| crystal | space group | system | theory | V/N [Å^3/atom] | measured |
|---|---|---|---|---|---|
| MgSe2 | Pnnm, no. 58 | - | LDA | 22 | - |
| Ga5As2Sb3 | I-4m2, no. 119 | - | PBEsol | 26 | - |
| Ga12Ru3Fe | Amm2, no. 38 | +2.4% biaxial strain in the (001) plane | HSE06 | 18 | - |
| Ga6RuFe | Pmn2_1, no. 31 | - | r²SCAN | 17 | - |
| SrBaSi | F-43m, no. 216 | - | PBEsol | 38 | - |
| Ti4IrAg | P4/mmm | - | MACE-MPA-0 (machine-learned potential) | 16 | - |
| Ga2BaGe2 | I4/mmm, no. 139 | - | PET-OMat-S (machine-learned potential) | 24 | - |
| AlGaNAs | Pmn2_1, no. 31 | - | PBEsol | 16 | - |
| SnAgSc | F-43m, no. 216 | - | PBEsol | 22 | SnAgSc (P-62m): volume = 20.94 Å³/atom (293 K, diffraction) |
| InY2 | P6_3/mmc, no. 194 | -1.2% uniaxial strain along [1-100] | r²SCAN | 28 | unstrained InY2 (P63/mmc): volume = 28.26 Å³/atom (diffraction) |
| Au2RbCs3Sb2 | Pm, no. 6 | - | PBEsol | 39 | - |
| MoAl5 | P-62m | - | PBEsol | 15 | MoAl5 (R-3c): volume = 15.47 Å³/atom (diffraction) |
| AlInSb2 | R3m, no. 160 | - | optPBE-vdW | 34 | - |
| WAl2 | Cmcm | - | r²SCAN+rVV10+SOC | 15 | - |
| KCsAsF6 | P3m1, no. 156 | - | HSE06 | 19 | - |
| PbSrCl4 | R-3m, no. 166 | 2 + 2 superlattice | PBEsol | 28 | - |